Computed values

| crystal | symmetry | case | functional | remark | result | experiment |
|---|---|---|---|---|---|---|
| ZrTiSi4 | Pmmn | (010) surface, 5.4 Å film | DFT-LDA | - | work function 4.6 eV | - |
| GaSe (gallium(II) selenide) | - | V_{Se}^0 defect in a sheet, 36-atom cell, Se-rich growth conditions | SevenNet-0 (machine-learned potential) | - | E_form 2.0 eV | - |
| YPtCd | - | (110) film, about 8 Å thick, with Zn for the outermost Cd | DFT (PBEsol) | - | average distance from each atom to its closest neighbor 2.814 Å; thickness between the outermost atoms 5.268 Å; separation between a replacement atom and the closest atom in the rest of the thin film 2.821 Å | - |
| ordered AlAs0.4Sb0.6 | I-4m2, #119 | (100) slab, thickness t = 8.5 Å | HSE06 hybrid DFT | - | computed minimum direct energy gap 1.708 eV | - |
| Fe3C (triiron carbide) | R-3c, #167 | - | r2SCAN meta-GGA | - | total magnetic moment per atom 1.7 Bohr magnetons per atom | Fe3C (cementite, Pnma): saturation moment per atom 1.2 μB (291 K, average per Fe atom at 18 C) |
| LiLa2TaO6 | P21/c, #14 | (010) slab, thickness t = 11.5 Å | HSE06@PBE | - | ionization potential 6.7 eV | - |
| InAl2PAs2 | I-4m2, #119 | (100) slab, thickness t = 4.1 Å | DFT (PBEsol) | - | ionization potential 5.3 eV | - |
| GaBP2 | P3m1 | - | PET-OMAD-S (machine-learned potential) | - | atomic volume 16 A^3/atom | - |
| Mg2ZnSiO5 | Cmme, #67 | - | SevenNet-l3i5 (machine-learned potential) | doubtful: the cell and its end members may not have kept one structure | formation energy referenced to the P4/nmm phases of Zn3SiO5 and Mg3SiO5 1.975 meV atom⁻¹ | - |
| FeAs2 | - | (100) film, about 10 Å thick, with Sb for the outermost As | DFT (PBEsol) | - | total magnetic moment per atom 0.2 Bohr magnetons per atom | - |
| Ga3PAsSb | Imm2 | (100) surface, 6.0 Å film | DFT-LDA | - | average distance from each atom to its closest neighbor 2.416 Å; slab thickness d between the centres of the outermost atoms 4.826 Å; min. internuclear distance 2.323 Å | - |
| fcc nickel | - | (110) slab, thickness t = 8.7 Å | DFT (PBE) | - | work function 4.6 eV | work function 5.04 eV (fcc, single crystal, (110) face, photoemission) |
| TaTi2C3 | Immm, #71 | (010) slab, thickness t = 8.8 Å | DFT (PBE) | - | surface energy γ 1.6 J m⁻² | - |
| LaRu2P2 | I4/mmm, #139 | (101) slab, thickness t = 7.5 Å | DFT (PBE) | - | computed bandgap 0.0 eV | bulk LaRu2P2 (I4/mmm): band gap 0 eV (a metal, no gap) |
| YInO3 (yttrium indate) | R32, #155 | V_{In}^0 defect, 30-atom supercell | TPSS | - | net spin magnetization integrated over the cell 3 μB; maximum site-projected spin moment 0.449 μB | - |
| HfVSe4 | P2/m, #10 | - | PBE+D3(BJ) | - | mean interlayer distance 5.927 Å | - |
| ZrTaC2 | P4/mmm, #123 | - | optB88-vdW | - | atomic volume 12 A^3/atom | - |
| Fe2PtCo | Pmmm, #47 | (110) slab, thickness t = 6.3 Å | DFT (PBEsol) | - | total magnetic moment per atom 2.0 Bohr magnetons per atom | - |
| CoNi2 | C2/m, #12 | - | DFT (PBEsol) | - | atomic volume 10 A^3/atom | - |
| ordered Ga0.6In0.4Sb | R3m, #160 | Ge_{Sb} defect (site 5 of 5), dopant: Ge, 20% | DFT (PBE) | - | density of states within about 0.4 eV of the Fermi energy 0.250 states/eV per atom | - |
| FeGa3 (iron trigallide) | P42/mnm, #136 | - | SCAN | - | computed bandgap 0.6 eV | - |
| PdNiGe2 | P21/m, #11 | (010) slab, thickness t = 5.2 Å | DFT (PBE) | doubtful: it includes the strain energy of another functional's geometry | surface energy γ 1.3 J m⁻² | - |
| Cs2NaFeF6 | Fm-3m, #225 | (110) slab, thickness t = 6.1 Å | DFT (PBEsol) | - | average distance from each atom to its closest neighbor 2.165 Å; slab thickness d between the centres of the outermost atoms 5.482 Å; min. internuclear distance 1.884 Å | - |
| Hf3CN2 | P-3m1 | under +0.8% of biaxial strain in the (0001) plane ({111} on the underlying cubic axes) | DFT (PBEsol) | - | density of states within about 0.4 eV of the Fermi energy 0.265 states/eV per atom | - |
| InGaSSe | R3m, #160 | freestanding sheet, 4-layer slab | HSE06@PBE | - | computed bandgap 1.2 eV | - |
| ZrSb | P213 | (001) surface, 5.6 Å film | BLYP | - | work function 4.0 eV | - |
| In2Ga4Al6As3P9 | P1, #1 | - | PET-OMAD-S (machine-learned potential) | - | bulk modulus 74 GPa | - |
| Y2ScInN4 | I4/mmm, #139 | (100) slab, thickness t = 4.8 Å | PBE0 | - | computed bandgap 2.0 eV | - |
| Al4CO4 (aluminium tetraoxycarbide) | Cmc21, #36 | F_{O} defect (site 3 of 3), 1 in every 16 substituted | DFT (PBEsol) | - | ΔE_sub 2.8 eV | - |
| InSbSe3 | R3m, #160 | freestanding sheet, number of layers: 1 | PBE+D3(BJ) | - | formation energy per atom -0.3 eV atom⁻¹ | - |
| TiMoCo | Ima2 | - | EAM (force field) | - | lowest optical phonon frequency at Γ (imaginary shown as negative) 133.4 cm-1 | - |
| AgCuS (copper silver sulfide) | Cmcm, #63 | - | DFT (PBE) | - | computed bandgap 0.2 eV | AgCuS (room-temperature orthorhombic (beta), Cmc21): band gap 1.25 eV (powder, 300 K, diffuse reflectance) |